With LDA (VWN), we obtain for MgIr$_2$Sn$_2$ in P$\bar{3}$m1, No. 164 (+0.75% isotropic strain within the (11$\bar{2}$0) plane) a DOS within ~0.2 eV of E$_F$ of 0.408 states/eV per atom.
Calculations on TiPdGe in P$\bar{6}$2m, No. 189 with WC yield a DOS within ~0.2 eV of E$_F$ of 0.558 states/eV per atom.
Calculations on WNb2 in P-1 (on the lattice of WMo2) with HISS yield a DOS within ~0.2 eV of E$_F$ of 0.694 states/eV per atom.
Calculations on HfAuAgZn in F$\bar{4}$3m, No. 216 (constrained to the HfAuCuZn lattice) with r²SCAN yield a DOS within ~0.2 eV of E$_F$ of 0.307 states/eV per atom and a Fermi velocity averaged over the Fermi surface of 6.769 10⁵ m/s.
Calculations on Sc$_2$ZrZn in P4mm, No. 99 with LDA yield a DOS within ~0.2 eV of E$_F$ of 1.361 states/eV per atom and a Fermi velocity averaged over the Fermi surface of 1.776 10⁵ m/s.
Calculations on RhZnCu$_4$ in F$\bar{4}$3m, No. 216 with r²SCAN yield a DOS within ~0.2 eV of E$_F$ of 0.443 states/eV per atom, a free-carrier plasma energy averaged over all directions of 5.083 eV and a ⟨ρλ⟩ (orientational average) of 10.47 10⁻¹⁶ Ω m².
Calculations on MgTa$_2$Sn in P4/mmm, No. 123 (constrained to the MgZr$_2$Sn lattice) with optB86b-vdW yield a DOS within ~0.2 eV of E$_F$ of 0.515 states/eV per atom and a Fermi velocity averaged over the Fermi surface of 4.156 10⁵ m/s.
With BEEF-vdW, we obtain for LaMgGa$_2$Al in I$\bar{4}$m2, No. 119 a DOS within ~0.2 eV of E$_F$ of 0.536 states/eV per atom.
With r2SCAN+SOC, we obtain for Cu2 Nb1 Ta2 W1 in Cmmm, No. 65 (with the lattice vectors of Ta₂NbWRu₂) a DOS within ~0.2 eV of E$_F$ of 0.606 states/eV per atom.
With optB88-vdW, we obtain for TiMoS$_2$Te$_2$ in P$\bar{6}$m2, No. 187 a DOS within ~0.2 eV of E$_F$ of 0.735 states/eV per atom, a spin polarisation of the electronic states near the Fermi level of 26.51 % and a largest local magnetic moment (spin contribution) of 0.176 μ_B.
With LDA, we obtain for gold in Fm$\bar{3}$m, No. 225 a DOS within ~0.2 eV of E$_F$ of 0.280 states/eV per atom, a Fermi velocity averaged over the Fermi surface of 13.49 10⁵ m/s, a free-carrier plasma energy averaged over all directions of 9.026 eV and a ⟨ρλ⟩ (orientational average) of 8.257 10⁻¹⁶ Ω m². When it is measured, the plasma energy is 9.03 eV.
With PBEsol, we obtain for Ti$_3$Cu$_4$ in I4/mmm, No. 139 (-2% isotropic strain within the (001) plane) a DOS within ~0.2 eV of E$_F$ of 0.523 states/eV per atom, a spin polarisation of the electronic states near the Fermi level of 0.99 %, a largest local magnetic moment (spin contribution) of 0.280 μ_B, an E(ε) − E(0) of 7.209 meV atom⁻¹ and an average of the two in-plane principal stresses (tension taken as positive) of -4.115 GPa. Measurements on unstrained Ti3Cu4 (I4/mmm) find an ordered moment of 0.17 μB (single crystal, for Ti, 5 K, single-crystal neutron diffraction).